Computed values

molybdenum titanium carbide (MoTiC2) (P-3m1) | GGA-PBEsol | formation energy from the elements -0.23 eV atom⁻¹
tetradymite-type Sb2SeTe2 (R-3m), ε_biax = +1.5% in the (0001) plane | LDA | atomic volume 29.6 Å^3/atom; vs experimental value: unstrained Sb2SeTe2 (R-3m): volume 30.32 Å³/atom (302 K, diffraction)
CrAlO2Cl2 (Pmm2) | LDA+U | atomic volume 14.7 Å^3/atom
indium gallium aluminum nitride (InGa3Al2N6) (Cm), ε_biax = -1% in the (001) plane | r²SCAN | E(ε) − E(0) 3.262 meV atom⁻¹ | average in-plane normal stress (+ tensile, − compressive) -4.332 GPa
Al2PAs (R3m) | LAK | formation energy from the elements -0.66 eV atom⁻¹
CsLuC2O6 (C2/c), uniaxial [100] strain of -2% | r2SCAN+D4 | CBM effective mass 1.06 mₑ
rock-salt lead telluride (Fm-3m) | GGA-PBE | atomic volume 35.4 Å^3/atom; vs experimental value: volume 33.90 Å³/atom (diffraction)
Pb4S3Se (Cmmm), ε_biax = -3% in the (001) plane | GGA-PBE (remark: without LO-TO splitting) | highest optical phonon frequency at Γ 227 cm^-1
FeCoO2 (P3m1) | GGA-PBEsol | electronic density of states near the Fermi level (within about 0.4 eV) 1.033 states/eV per atom | spin polarization around the Fermi energy -68.36 % | maximum atom-resolved spin moment 3.629 μ_B
potassium sodium nickel fluoride (KNaNiF4) (I4mm) | r²SCAN | theoretical band gap 2.47 eV
tetragonal NbRu | r²SCAN | atomic volume 15.8 Å^3/atom; vs experimental value: volume 15.88 Å³/atom (diffraction)
PbSnO2Se (I4mm) | LDA (remark: doubtful: it includes the strain energy of another functional's geometry) | formation energy from the elements -1.12 eV atom⁻¹
indium gallium nitride (InGaN2) (P3m1), ε_biax = +2% in the (0001) plane | GGA-PBE | a-axis length 3.466 Å | unit cell dimension c 5.500 Å | volumetric mass density 6.168 g/cc | mean NN distance 2.032 Å | distance from nitrogen to the closest atom in its first coordination shell 1.951 Å | maximum first-shell N–neighbour separation r_max 2.204 Å
CdHgSeTe (P3m1), ε_biax = -2% in the (0001) plane | r²SCAN | E(ε) − E(0) 6.106 meV atom⁻¹ | average in-plane normal stress (+ tensile, − compressive) -1.535 GPa
tungsten molybdenum oxide (WMoO6) (Pmm2) | HSE06@PBE | theoretical band gap 1.81 eV
MgO (F-43m) | PW91 | Voigt–Reuss–Hill shear modulus 42.49 GPa | Young's modulus (Voigt–Reuss–Hill average) 112.7 GPa | elastic stiffness coefficient c44 78.54 GPa; vs experimental value: MgO (Fm-3m): shear modulus 129 GPa (treated as isotropic solid), Young's modulus 315 GPa (ceramic, 293 K)
barium lead tin oxide (BaPb2Sn3O9) (P4/mmm), ε_biax = +2% in the (001) plane | GGA-PBE | theoretical band gap 0.48 eV
cadmium mercury chloride (CdHgCl4), two-dimensional crystal | PBE+D3 | theoretical minimum vertical band gap 2.671 eV
Bi2GaSbTe6, sheet, on the lattice of Bi2InSbTe6 | PW91 (remark: doubtful) | ionization potential (IP) 5.12 eV
Mg2LaNiCu8 intermetallic (P63/mmc) | GGA-PBE | a-axis length 5.071 Å | unit cell dimension c 16.22 Å
TiMoS2Se2 (Pm) | PBE+D3(BJ) | volumetric mass density 5.432 g/cc | mean NN distance 2.448 Å | a-axis length 5.740 Å | b-axis lattice constant 3.259 Å | unit cell dimension c 6.297 Å | conventional unit cell angle β 108.3 deg
BaHgF2Cl2 (R-3m) | HSE06@PBE | theoretical band gap 4.53 eV
strontium zirconium oxide (Sr3Zr2O7) (I4/mmm) | GGA-PBE | atomic volume 15.2 Å^3/atom
magnesium zirconium titanium oxide (Mg2ZrTiO6) (I4mm) | LDA | CBM effective mass 0.51 mₑ
zinc silicon nitride (R-3m), ε_biax = -3% in the (0001) plane | GGA-PBE | lowest zone-center optical phonon frequency (negative if imaginary) 86.23 cm^-1 | average ε∞ 6.729 | direction-averaged n(0) 2.594 | birefringence (ne − no) 0.288; vs experimental value: ZnSiN2 (Pna21): refractive index 2.18 (film, at 676.4 nm, in the basal plane, TM guided mode, assumed to be n_y)
indium gallium aluminum nitride (InGaAl2N4) (Pm) | GGA-PBEsol | theoretical band gap 1.54 eV
HfZrGe2O8 (Pmm2), 2 GPa | HSE06@PBE | theoretical band gap 2.49 eV
yttrium gallium aluminum nitride (Y2GaAl3N6) (P3m1) | PW91 (remark: doubtful: it includes the strain energy of another functional's geometry) | formation energy from the elements -1.02 eV atom⁻¹
V3Mn3Sn2 intermetallic (Pm), uniaxially strained by +2% along [010], zero transverse strain | GGA-PBE (remark: doubtful) | total magnetic moment per atom 0.61 μB per atom
strontium hafnium titanium oxide (Sr2HfTiO6) (I4/m), ε_biax = +3.6% in the (001) plane | GGA-PBEsol | atomic volume 13.3 Å^3/atom
cesium sodium nickel fluoride (CsNaNiF4) (I4mm) | vdW-DF-cx | total magnetic moment per atom 0.29 μB per atom
CdZn2 intermetallic (P6/mmm) | revPBE (remark: doubtful) | Fermi-surface average of vF 12.93 10⁵ m/s